Within PET-MAD-S 1.6 (machine-learned potential), trigonal Na3Li3As2 (space group P3m1) is found to have a c44 of 7.26 GPa.

Within PET-OMat-S (machine-learned potential), tetragonal PdCoNi6 (space group P4/mmm) is found to have a c44 of 118.5 GPa, a ν_VRH of 0.305, a speed of sound (longitudinal, polycrystalline) of 5.741 km/s, an aggregate shear-wave velocity VS of 3.038 km/s and a Debye temperature derived from elastic moduli of 449.2 K.

Within LDA, tetragonal Ga2PSb (space group P-4m2) is found to have a c44 of 51.13 GPa, a ν_VRH of 0.247, an empirical Vickers hardness estimate of 6.351 GPa, a speed of sound (longitudinal, polycrystalline) of 4.928 km/s, an aggregate shear-wave velocity VS of 2.856 km/s and a Debye temperature derived from elastic moduli of 329.4 K.

Within PET-MAD-S 1.6 (machine-learned potential), tetragonal WMoS6 (space group P4/mmm) is found to have a c44 of 14.32 GPa.

Within PET-MAD-S 1.6+D3(BJ) (machine-learned potential), rhombohedral GaAlAsSb (space group R3m) is found to have a c44 of 30.06 GPa.

trigonal GaAlN2 (space group P3m1) was studied in PET-MAD-S 1.6 (machine-learned potential), where its c44 equals 103.0 GPa, its ν_VRH equals 0.248, its empirical Vickers hardness estimate equals 17.81 GPa, its speed of sound (longitudinal, polycrystalline) equals 8.612 km/s, its aggregate shear-wave velocity VS equals 4.984 km/s and its Debye temperature derived from elastic moduli equals 742.8 K.

Within MACE-MPA-0+D3(BJ) (machine-learned potential), Ga4P2AsSb (space group R3m) (remark: doubtful: the cell is unstable against strain in DFT) is found to have a c44 of 32.01 GPa, a ν_VRH of 0.294, an empirical Vickers hardness estimate of 5.091 GPa, a speed of sound (longitudinal, polycrystalline) of 4.856 km/s, an aggregate shear-wave velocity VS of 2.625 km/s and a Debye temperature derived from elastic moduli of 307.6 K.

CaGa2Se4 (space group I-4) was studied in PET-OMAD-S (machine-learned potential), where its c44 equals 15.21 GPa, its ν_VRH equals 0.281, its speed of sound (longitudinal, polycrystalline) equals 3.126 km/s, its aggregate shear-wave velocity VS equals 1.724 km/s and its Debye temperature derived from elastic moduli equals 194.5 K.

Experiment gives NbN (Fm-3m) a C44 of 117 GPa (295 K, neutron scattering), a Poisson's ratio of 0.26 (sound velocity) and a Debye temperature of 363 K (calorimetric, heat capacity). Experiment gives NbN (hexagonal epsilon-NbN, P63/mmc) a longitudinal speed of sound of 8.77 km/s (ceramic, 300 K, ultrasonic interferometry) and a transverse speed of sound of 4.91 km/s (ceramic, 300 K, ultrasonic interferometry). NbN (space group Fm-3m) was studied in WC, where its c44 equals 78.23 GPa, its ν_VRH equals 0.322, its speed of sound (longitudinal, polycrystalline) equals 7.754 km/s, its aggregate shear-wave velocity VS equals 3.974 km/s and its Debye temperature derived from elastic moduli equals 602.8 K.

Within PBE, rhombohedral ZnHgSeTe (space group R3m) (remark: doubtful) is found to have a c44 of 15.07 GPa, a ν_VRH of 0.341, a speed of sound (longitudinal, polycrystalline) of 3.037 km/s, an aggregate shear-wave velocity VS of 1.493 km/s and a Debye temperature derived from elastic moduli of 160.6 K.

trigonal Mg2Cl3Br (space group P3m1) was studied in PET-MAD-S 1.6+D3(BJ) (machine-learned potential), where its c44 equals 7.89 GPa.

Within PET-MAD-S 1.6 (machine-learned potential), trigonal YScInN3 (space group P3m1) is found to have a c44 of 88.69 GPa.

Within LDA, rock-salt lanthanum monotelluride (space group Fm-3m) is found to have a c44 of 7.16 GPa.

Within SevenNet-l3i5 (machine-learned potential), rhombohedral TiSiC2 (space group R3m) is found to have a c44 of 35.53 GPa and a ν_VRH of 0.331.

trigonal Cd2SnSe3 (space group P-3m1) was studied in SevenNet-0 (machine-learned potential), where its c44 equals 26.01 GPa, its ν_VRH equals 0.330, its speed of sound (longitudinal, polycrystalline) equals 3.672 km/s, its aggregate shear-wave velocity VS equals 1.849 km/s and its Debye temperature derived from elastic moduli equals 210.8 K.

Measurements on Pt (Fm-3m) find a C44 of 76.5 GPa (single crystal, 300 K), a Poisson's ratio of 0.377 (cast), a longitudinal speed of sound of 3.96 km/s (polycrystal, 293 K), a transverse speed of sound of 1730 m/s (293 K) and a Debye temperature of 240 K (low-temperature value). platinum was studied in SCAN, where its c44 equals 33.42 GPa, its ν_VRH equals 0.443, its speed of sound (longitudinal, polycrystalline) equals 3.954 km/s, its aggregate shear-wave velocity VS equals 1.268 km/s and its Debye temperature derived from elastic moduli equals 175.1 K.

Hf3Ru3As2P (space group P-6) was studied in PET-MAD-S 1.6 (machine-learned potential), where its c44 equals 75.62 GPa.

FeIr6Pd (space group P4/mmm) was studied in MACE-MPA-0 (machine-learned potential), where its c44 equals 192.6 GPa.

Within GFN1-xTB (tight binding), trigonal WV3C4 (space group P-3m1) is found to have a c44 of 96.65 GPa.

tetragonal HfMoC2 (space group P4/mmm) was studied in PET-MAD-S 1.6 (machine-learned potential), where its c44 equals 100.8 GPa, its ν_VRH equals 0.286, its speed of sound (longitudinal, polycrystalline) equals 6.340 km/s, its aggregate shear-wave velocity VS equals 3.471 km/s and its Debye temperature derived from elastic moduli equals 514.7 K.

Within MACE-MPA-0 (machine-learned potential), Mn2Co4GaPb (space group R-3m) is found to have a c44 of 64.34 GPa, a ν_VRH of 0.306, a speed of sound (longitudinal, polycrystalline) of 5.053 km/s, an aggregate shear-wave velocity VS of 2.671 km/s and a Debye temperature derived from elastic moduli of 376.3 K.

tetragonal SnSi4Ge5 (space group I-4m2) was studied in PET-OMAD-S (machine-learned potential), where its c44 equals 43.93 GPa, its ν_VRH equals 0.272, its empirical Vickers hardness estimate equals 5.604 GPa, its speed of sound (longitudinal, polycrystalline) equals 5.203 km/s, its aggregate shear-wave velocity VS equals 2.911 km/s and its Debye temperature derived from elastic moduli equals 341.6 K.

Within PET-OMAD-S (machine-learned potential), hexagonal tungsten dinitride (space group P63/mmc) is found to have a c44 of 220.8 GPa, a ν_VRH of 0.246, a speed of sound (longitudinal, polycrystalline) of 7.190 km/s, an aggregate shear-wave velocity VS of 4.173 km/s and a Debye temperature derived from elastic moduli of 652.7 K.

Within MACE-MPA-0 (machine-learned potential), YInN2 (space group R-3m) is found to have a c44 of 61.38 GPa, a ν_VRH of 0.281, a speed of sound (longitudinal, polycrystalline) of 5.814 km/s, an aggregate shear-wave velocity VS of 3.211 km/s and a Debye temperature derived from elastic moduli of 443.2 K.

Within MACE-MPA-0 (machine-learned potential), tetragonal sodium lanthanum titanate (space group P4/mmm) is found to have a c44 of 86.46 GPa.

rhombohedral magnesium tin nitride (space group R3m) was studied in PBE, where its c44 equals 44.76 GPa.

Within GFN1-xTB (tight binding), Ga6AlP3As4 (space group R3m) is found to have a c44 of 29.67 GPa.

hexagonal ScNbAs2 (space group P-6m2) was studied in PBEsol (remark: doubtful), where its c44 equals 115.5 GPa, its ν_VRH equals 0.291, its speed of sound (longitudinal, polycrystalline) equals 5.640 km/s, its aggregate shear-wave velocity VS equals 3.064 km/s and its Debye temperature derived from elastic moduli equals 384.5 K.

Within SevenNet-l3i5 (machine-learned potential), rhombohedral Hf2Nb2TiC5 (space group R3m) is found to have a c44 of 188.1 GPa, a ν_VRH of 0.233, a speed of sound (longitudinal, polycrystalline) of 7.214 km/s, an aggregate shear-wave velocity VS of 4.256 km/s and a Debye temperature derived from elastic moduli of 620.0 K.

AgScV2O6 (space group P4/mmm) was studied in PET-OMat-S (machine-learned potential), where its c44 equals 46.46 GPa, its ν_VRH equals 0.342, its speed of sound (longitudinal, polycrystalline) equals 7.125 km/s, its aggregate shear-wave velocity VS equals 3.493 km/s and its Debye temperature derived from elastic moduli equals 522.8 K.

Within PBEsol, CsCl-type MgRh (space group Pm-3m) is found to have a c44 of 81.93 GPa, a ν_VRH of 0.291, a speed of sound (longitudinal, polycrystalline) of 5.437 km/s, an aggregate shear-wave velocity VS of 2.951 km/s and a Debye temperature derived from elastic moduli of 400.5 K.

rhombohedral In2Ga2SbAs3 (space group R3m) was studied in PET-OMat-S (machine-learned potential), where its c44 equals 23.53 GPa, its ν_VRH equals 0.281, its empirical Vickers hardness estimate equals 3.651 GPa, its speed of sound (longitudinal, polycrystalline) equals 3.894 km/s, its aggregate shear-wave velocity VS equals 2.149 km/s and its Debye temperature derived from elastic moduli equals 233.8 K.